DFT results

BaCuSeF (P4/nmm, No. 129)
functional: vdW-DF2
cell length a: 4.393 Å
cell length c: 9.381 Å
experiment: a = 4.239, c = 9.122 Å

CeIr2 (Fd-3m)
functional: DFT-PBE
spin magnetic moment μS on the cerium atom: 0.00 μ_B

Li3NiCoMnO6 (C2)
functional: r2SCANh
remark: in its own antiferromagnetic order
net magnetic moment μ: 0.0 μ_B/atom

zinc tungstate (P2/c, No. 13)
functional: r2SCAN+rVV10
remark: the highest polar mode's
frequency of the q = 0 transverse optical mode: 864 1/cm

B1 sodium iodide
functional: HSE06+D3
ΔEf: -1.5 eV per atom
experiment: formation enthalpy -287.8 kJ/mol (298 K)

body-centered cubic vanadium
functional: RPBE
c33: 253 GPa
c44: 25.5 GPa
c66: 25.5 GPa
experiment: C44 42.6 GPa (cubic, single crystal, 293 K)

Na2CdSnS4 (C2)
functional: vdW-DF-cx
remark: it relaxed far from the starting structure
cell length a: 8.469 Å
b-axis length: 8.445 Å
cell length c: 6.709 Å
β angle: 128.79 deg

bcc niobium
functional: DFT-r2SCAN
isotropic shear modulus: 23.9 GPa
isotropic Young's modulus: 68.7 GPa
orientation-averaged Poisson's ratio: 0.435
c11: 253 GPa
c12: 138 GPa
c13: 138 GPa
experiment: shear modulus 36.7 GPa (bcc), Young's modulus 100 GPa (bcc), Poisson's ratio 0.38, C11 236 GPa (bcc, single crystal), C12 133.19 GPa (bcc, single crystal)

PbFeO(BO3) (Pnma)
functional: HSE06+D3
ΔEf: -1.9 eV per atom

BaY₂ZnO₅ (Pnma, No. 62)
functional: DFT-r2SCAN
volume: 14 Å³ per atom
experiment: volume 13.81 Å³/atom (diffraction)

perovskite RbMnF3 (Pm-3m)
functional: DFT (LDA)
remark: of the electrons alone, at long wavelengths
real part of the refractive index: 1.74
linear birefringence: 0.000
experiment: refractive index 1.459

mercuric sulfate (Pmn2₁, No. 31)
functional: BEEF-vdW
volume: 14 Å³ per atom
experiment: volume 12.65 Å³/atom (diffraction)

Ba(N3)2 (P21/m)
functional: DFT-PBEsol
static dielectric constant κ: 7
experiment: static permittivity 7.7

Na₃VB₆O₁₃ (P2₁2₁2₁, No. 19), based on the r2SCAN crystal structure
functional: HSE06 with spin-orbit coupling
theoretical minimum direct band gap: 5.17 eV

chalcopyrite zinc tin arsenide (I4̄2d, No. 122), at the r2SCAN+rVV10 geometry
functional: r2SCAN+rVV10 with independent particles and r2SCAN+rVV10's gap
remark: at long wavelengths
real part of the refractive index: 3.75
linear birefringence: 0.0322

defect chalcopyrite mercury gallium selenide (I4̄, No. 82)
functional: PBE0
theoretical VBM–CBM gap: 2.5 eV
experiment: band gap 1.95 eV